We ran DFT-r2SCAN on NiPt3Te4 [Fmmm, #69] and found that its unit-cell parameter a is 7.755 Å, its b lattice parameter is 7.909 Å, its lattice parameter c is 13.44 Å, its volumetric mass density is 9.302 g/cm^3, its average nearest-neighbor distance ⟨d_NN⟩ is 2.544 Å and its smallest first-neighbour distance of nickel is 2.507 Å.
We ran r2SCAN+rVV10 on Br3Fe [R-3, #148] (at a pressure of 1 GPa) and found that its unit-cell parameter a is 6.341 Å, its lattice parameter c is 17.79 Å, its volumetric mass density is 4.753 g/cm^3, its average nearest-neighbor distance ⟨d_NN⟩ is 2.524 Å, its smallest first-neighbour distance of iron is 2.524 Å and its largest Fe–ligand distance in the first coordination shell is 2.528 Å. In experiments on Br3Fe (hexagonal, R-3) at ambient pressure, the density is 4.5 g/cm³. In experiments on Br3Fe (α-TiCl3 type, R-3) at ambient pressure, a = 6.42, c = 18.4 Å (X-ray diffraction).
We ran DFT-PBEsol on BaMn4P4Y [P4/mmm, #123] (at a pressure of 4.5 GPa) and found that its unit-cell parameter a is 3.746 Å, its lattice parameter c is 10.91 Å, its volumetric mass density is 6.180 g/cm^3, its average nearest-neighbor distance ⟨d_NN⟩ is 2.392 Å, its smallest first-neighbour distance of barium is 3.219 Å and its largest Ba–ligand distance in the first coordination shell is 3.746 Å.
When Co4CuRhTi2 [P4/mmm, #123] (at a pressure of 10 GPa) is calculated with DFT-PBEsol, the unit-cell parameter a is 3.594 Å, the lattice parameter c is 13.87 Å, the volumetric mass density is 9.234 g/cm^3 and the average nearest-neighbor distance ⟨d_NN⟩ is 2.478 Å.
We ran HSE06+D3 on C6N4 [P21/c] (at 2 GPa) and found that its unit-cell parameter a is 6.678 Å, its b lattice parameter is 5.861 Å, its lattice parameter c is 9.220 Å, its volumetric mass density is 1.551 g/cm^3, its average nearest-neighbor distance ⟨d_NN⟩ is 1.192 Å and its smallest first-neighbour distance of nitrogen is 1.151 Å. Experimentally, C6N4 (P21/c) has b = 6.214 Å (295 K, diffraction, on the paper's own axes).
We ran DFT-r2SCAN on hexagonal Ni3Sn (at a pressure of 8 GPa) and found that its unit-cell parameter a is 5.180 Å, its lattice parameter c is 4.159 Å, its volumetric mass density is 10.13 g/cm^3, its average nearest-neighbor distance ⟨d_NN⟩ is 2.510 Å, its smallest first-neighbour distance of tin is 2.591 Å and its largest Sn–ligand distance in the first coordination shell is 2.598 Å. When Ni3Sn (LT, Mg3Cd type, P63/mmc) at ambient pressure is measured, a = 5.297 Å (XRD).
We ran DFT-r2SCAN on In2Al2P3Sb [R3m] (-1% biaxial strain in the (11-20) plane) and found that its unit-cell parameter a is 4.092 Å, its lattice parameter c is 40.54 Å, its volumetric mass density is 4.188 g/cm^3, its average nearest-neighbor distance ⟨d_NN⟩ is 2.465 Å, its smallest first-neighbour distance of phosphorus is 2.345 Å and its largest P–ligand distance in the first coordination shell is 2.555 Å.
We ran r2SCAN+D3(BJ) on F2ILa [R-3m, #166] ((0001) biaxial strain, ε = -1.5%) and found that its unit-cell parameter a is 4.145 Å, its lattice parameter c is 34.80 Å, its volumetric mass density is 5.846 g/cm^3, its average nearest-neighbor distance ⟨d_NN⟩ is 2.640 Å, its smallest first-neighbour distance of lanthanum is 2.400 Å and its largest La–ligand distance in the first coordination shell is 2.637 Å.
We ran DFT-PBEsol on LuSe2 [Pmmn, #59] ([100] axis strained uniaxially by +3%) and found that its unit-cell parameter a is 4.080 Å, its b lattice parameter is 3.915 Å, its lattice parameter c is 8.041 Å, its volumetric mass density is 8.609 g/cm^3 and its ⟨ε_⊥⟩ is -0.847 %.
We ran DFT-PBEsol on MgMnRu2 [R-3m, #166] ((0001) biaxial strain, ε = +3%) and found that its unit-cell parameter a is 4.357 Å, its lattice parameter c is 10.14 Å, its volumetric mass density is 8.406 g/cm^3, its average nearest-neighbor distance ⟨d_NN⟩ is 2.522 Å, its smallest first-neighbour distance of magnesium is 2.565 Å and its largest Mg–ligand distance in the first coordination shell is 2.645 Å.
When LuMn6Se8 [Fm-3m] (+1% uniaxial strain along [111]) is calculated with DFT-PBEsol (remark: not the ground state), the unit-cell parameter a is 11.90 Å, the volumetric mass density is 4.480 g/cm^3, the average nearest-neighbor distance ⟨d_NN⟩ is 2.510 Å, the smallest first-neighbour distance of selenium is 2.476 Å, the largest Se–ligand distance in the first coordination shell is 2.490 Å and the ⟨ε_⊥⟩ is -0.404 %.
We ran DFT-r2SCAN on CuPd2V [Fmmm, #69] and found that its unit-cell parameter a is 5.448 Å, its b lattice parameter is 5.451 Å, its lattice parameter c is 7.448 Å, its volumetric mass density is 9.829 g/cm^3 and its average nearest-neighbor distance ⟨d_NN⟩ is 2.679 Å.
When Al2Co4GeSi3 [Cm, #8] (at a pressure of 15 GPa) is calculated with DFT-r2SCAN, the unit-cell parameter a is 11.24 Å, the b lattice parameter is 3.819 Å, the lattice parameter c is 6.620 Å, the volumetric mass density is 6.457 g/cm^3, the average nearest-neighbor distance ⟨d_NN⟩ is 2.245 Å and the smallest first-neighbour distance of germanium is 2.241 Å.
When AlSc6Sn [P4/mmm, #123] is calculated with DFT-r2SCAN, the unit-cell parameter a is 4.467 Å, the lattice parameter c is 8.940 Å, the volumetric mass density is 3.867 g/cm^3, the average nearest-neighbor distance ⟨d_NN⟩ is 3.124 Å, the smallest first-neighbour distance of aluminum is 3.113 Å and the largest Al–ligand distance in the first coordination shell is 3.159 Å.
When Co2LiZr2 [Immm, #71] is calculated with DFT-r2SCAN, the unit-cell parameter a is 4.078 Å, the b lattice parameter is 5.265 Å, the lattice parameter c is 7.257 Å, the volumetric mass density is 6.549 g/cm^3, the average nearest-neighbor distance ⟨d_NN⟩ is 2.437 Å and the smallest first-neighbour distance of zirconium is 2.570 Å.
When Cr4LaSe8 [R-3m, #166] (without spin polarization) is calculated with DFT-r2SCAN, the unit-cell parameter a is 6.952 Å, the lattice parameter c is 21.01 Å, the volumetric mass density is 5.543 g/cm^3 and the average nearest-neighbor distance ⟨d_NN⟩ is 2.474 Å.
When C6H14P4O4Te2 [P-1] is calculated with rVV10, the unit-cell parameter a is 5.925 Å, the b lattice parameter is 7.607 Å, the lattice parameter c is 10.07 Å, the volumetric mass density is 2.146 g/cm^3, the average nearest-neighbor distance ⟨d_NN⟩ is 1.370 Å and the smallest first-neighbour distance of tellurium is 2.050 Å.
We ran r2SCAN+D3(BJ) on C8H12O4 [P-1, #2] (at a pressure of 6 GPa) and found that its unit-cell parameter a is 5.325 Å, its b lattice parameter is 5.490 Å, its lattice parameter c is 5.865 Å, its volumetric mass density is 1.810 g/cm^3, its average nearest-neighbor distance ⟨d_NN⟩ is 1.115 Å and its smallest first-neighbour distance of oxygen is 0.973 Å.
We ran DFT-PBEsol on HgMg5Se4Te2 [P3m1, #156] and found that its unit-cell parameter a is 4.354 Å, its lattice parameter c is 21.08 Å, its volumetric mass density is 4.286 g/cm^3 and its average nearest-neighbor distance ⟨d_NN⟩ is 2.611 Å.
When W3CrO12 [Cm] (+2% biaxial strain in the (001) plane) is calculated with DFT-r2SCAN, the unit-cell parameter a is 10.88 Å, the b lattice parameter is 10.93 Å, the lattice parameter c is 3.751 Å, the volumetric mass density is 5.925 g/cm^3, the average nearest-neighbor distance ⟨d_NN⟩ is 1.761 Å and the smallest first-neighbour distance of tungsten is 1.746 Å.
We ran r2SCAN+D3(BJ) on Hf2TiSe4Te2 [Cm] and found that its unit-cell parameter a is 19.52 Å, its b lattice parameter is 3.748 Å, its lattice parameter c is 6.428 Å, its volumetric mass density is 6.893 g/cm^3, its average nearest-neighbor distance ⟨d_NN⟩ is 2.653 Å and its β angle of the conventional unit cell is 90.21 °.
We ran DFT-r2SCAN on Hf4N3 [C2/m] (-3% biaxial strain in the (001) plane) and found that its unit-cell parameter a is 10.34 Å, its b lattice parameter is 3.107 Å, its lattice parameter c is 5.639 Å, its volumetric mass density is 14.08 g/cm^3, its average nearest-neighbor distance ⟨d_NN⟩ is 2.204 Å and its smallest first-neighbour distance of nitrogen is 2.198 Å.
When HgPbSe4Sn2 [P2/m, #10] is calculated with DFT-r2SCAN, the unit-cell parameter a is 7.348 Å, the b lattice parameter is 4.240 Å, the lattice parameter c is 7.359 Å, the volumetric mass density is 7.414 g/cm^3 and the average nearest-neighbor distance ⟨d_NN⟩ is 2.975 Å.
When InAl7As7Sb [Cm] is calculated with DFT-HSE06, the unit-cell parameter a is 13.53 Å, the b lattice parameter is 4.093 Å, the lattice parameter c is 14.20 Å, the volumetric mass density is 4.073 g/cm^3, the average nearest-neighbor distance ⟨d_NN⟩ is 2.475 Å and the β angle of the conventional unit cell is 100.0 °.
We ran DFT-PBEsol on Au5Cr [Cmmm, #65] and found that its unit-cell parameter a is 4.088 Å, its b lattice parameter is 12.26 Å, its lattice parameter c is 4.037 Å, its volumetric mass density is 17.02 g/cm^3, its average nearest-neighbor distance ⟨d_NN⟩ is 2.844 Å and its smallest first-neighbour distance of gold is 2.842 Å.
We ran DFT-HSE06 on gurimite (Ba3O8V2) ((0001) biaxial strain, ε = -1%) and found that its unit-cell parameter a is 5.751 Å, its lattice parameter c is 21.39 Å, its volumetric mass density is 5.219 g/cm^3, its average nearest-neighbor distance ⟨d_NN⟩ is 1.921 Å, its smallest first-neighbour distance of vanadium is 1.688 Å and its largest V–ligand distance in the first coordination shell is 1.706 Å. As measured, unstrained Ba3O8V2 (hexagonal, R-3m) has a density of 5.14 g/cm³ (298 K). As measured, unstrained Ba3O8V2 (R-3m) has a = 5.791, c = 21.321 Å (diffraction).
When FeNa2O4Tl [P2/m, #10] is calculated with DFT-r2SCAN, the unit-cell parameter a is 5.573 Å, the b lattice parameter is 3.205 Å, the lattice parameter c is 5.693 Å, the volumetric mass density is 6.393 g/cm^3, the average nearest-neighbor distance ⟨d_NN⟩ is 2.182 Å and the β angle of the conventional unit cell is 109.0 °.
We ran DFT-r2SCAN on CaP4Sr [C2, #5] and found that its unit-cell parameter a is 6.776 Å, its b lattice parameter is 5.496 Å, its lattice parameter c is 7.564 Å, its volumetric mass density is 3.097 g/cm^3, its average nearest-neighbor distance ⟨d_NN⟩ is 2.437 Å and its β angle of the conventional unit cell is 106.7 °.
We ran r2SCAN+D3(BJ) on NbSn2Se2S4 [C2/m] (-0.75% biaxial strain in the (001) plane) and found that its unit-cell parameter a is 13.51 Å, its b lattice parameter is 3.570 Å, its lattice parameter c is 8.876 Å, its volumetric mass density is 4.913 g/cm^3, its average nearest-neighbor distance ⟨d_NN⟩ is 2.537 Å and its smallest first-neighbour distance of sulfur is 2.502 Å.
When Ge2Ta [Pnma, #62] is calculated with DFT-r2SCAN, the unit-cell parameter a is 6.483 Å, the b lattice parameter is 3.486 Å, the lattice parameter c is 8.940 Å, the volumetric mass density is 10.72 g/cm^3, the average nearest-neighbor distance ⟨d_NN⟩ is 2.629 Å and the smallest first-neighbour distance of tantalum is 2.658 Å. In experiments on Ge2Ta (CrSi2 type, P6222), the density is 11.392 g/cm³ (X-ray density).
When BaLa2MgS5 [I4/mcm, #140] is calculated with DFT-r2SCAN, the unit-cell parameter a is 8.021 Å, the lattice parameter c is 13.96 Å, the volumetric mass density is 4.435 g/cm^3, the average nearest-neighbor distance ⟨d_NN⟩ is 2.655 Å, the smallest first-neighbour distance of barium is 3.446 Å and the largest Ba–ligand distance in the first coordination shell is 3.491 Å.
When Hf4FeZn3 [P4/mmm] (spins alternating (001) planes) is calculated with DFT-PBEsol, the unit-cell parameter a is 3.195 Å, the lattice parameter c is 13.08 Å, the volumetric mass density is 12.01 g/cm^3 and the average nearest-neighbor distance ⟨d_NN⟩ is 2.770 Å.